First-principles data

With DFT (r2SCAN), we obtain for GeSnO4 [P2_1] a calculated smallest direct gap of 3.048 eV.
With HSEsol, we obtain for Al5P3As2 [R3m] (+2% uniaxial strain along [0001]) a calculated smallest direct gap of 2.866 eV.
Calculations on SnSiO4 [Pmma] (at 3 GPa) with GLLB-SC yield a calculated smallest direct gap of 5.503 eV.
With DFT (r2SCAN), we obtain for KCdSb [P4/nmm] (remark: doubtful: the gap is so narrow that the bands may be crossed or inverted) a calculated smallest direct gap of 0.048 eV.
With HSEsol, we obtain for HfTiSi2O8 [I-4m2] (+2.4% (001) biaxial strain) a calculated smallest direct gap of 3.983 eV.
Calculations on Ca2In2O5 [Ima2] (+1% (001) biaxial strain) with PBE+D3 yield a calculated smallest direct gap of 0.933 eV.
Calculations on PbSbAsO6 [P312] (+2% (0001) biaxial strain, out-of-plane dimension fixed) with HSE06@PBE yield a calculated smallest direct gap of 3.315 eV.
Calculations on MgZnO2 [P3m1] with DFT (LDA) yield a calculated smallest direct gap of 1.737 eV. Experimentally, MgZnO2 (alloy, P63mc) has a band gap of 4.5 eV (film).